Ca4Ir7As6 (Im-3m); PBEsol, at 300 K with vibrations; vibrationally corrected PBEsol equilibrium volume at 300 K 16.89 Å^3/atom
Nb5GaSb2 (I4/mcm); PBEsol, at 300 K with vibrations; vibrationally corrected PBEsol equilibrium volume at 300 K 17.99 Å^3/atom
Ga3Si5P2 (R3m); PBEsol, at 300 K with vibrations; vibrationally corrected PBEsol equilibrium volume at 300 K 20.46 Å^3/atom
rock-salt TiC (Fm-3m); PBEsol, at 300 K with vibrations; vibrationally corrected PBEsol equilibrium volume at 300 K 9.99 Å^3/atom; vs observed: volume = 10.13 Å³/atom (diffraction)
Ir3Ge7-type trimolybdenum heptaantimonide; PBEsol, at 300 K with vibrations; vibrationally corrected PBEsol equilibrium volume at 300 K 21.88 Å^3/atom
HoAg2Al (Fm-3m); PBEsol, at 300 K with vibrations; vibrationally corrected PBEsol equilibrium volume at 300 K 19.15 Å^3/atom
Ir4Zn3Ge (Im-3m); PBEsol, at 300 K with vibrations; vibrationally corrected PBEsol equilibrium volume at 300 K 13.59 Å^3/atom
Th5BBi3 (P63/mcm); PBEsol, at 300 K with vibrations; vibrationally corrected PBEsol equilibrium volume at 300 K 27.86 Å^3/atom
molybdenum diphosphide (MoP2) (P-6m2); PBEsol, at 300 K with vibrations; vibrationally corrected PBEsol equilibrium volume at 300 K 16.06 Å^3/atom
Lu3YSn2C2 (P3m1); PBEsol, at 300 K with vibrations; vibrationally corrected PBEsol equilibrium volume at 300 K 20.65 Å^3/atom
AuCu3-type YIn3 (Pm-3m); PBEsol, at 300 K with vibrations; vibrationally corrected PBEsol equilibrium volume at 300 K 24.18 Å^3/atom; vs observed: volume = 24.33 Å³/atom (diffraction)
Y2AgAu2 (I4/mmm); PBEsol, at 300 K with vibrations; vibrationally corrected PBEsol equilibrium volume at 300 K 21.77 Å^3/atom
C14 HfAl2; PBEsol, at 300 K with vibrations; vibrationally corrected PBEsol equilibrium volume at 300 K 17.10 Å^3/atom
Ho2CoGe6 (Amm2); PBEsol, at 300 K with vibrations; vibrationally corrected PBEsol equilibrium volume at 300 K 18.63 Å^3/atom
Sc2AlB6 (P6/mmm); PBEsol, at 300 K with vibrations; vibrationally corrected PBEsol equilibrium volume at 300 K 9.43 Å^3/atom
Sc2PtGa3 (P3m1); PBEsol, at 300 K with vibrations; vibrationally corrected PBEsol equilibrium volume at 300 K 17.58 Å^3/atom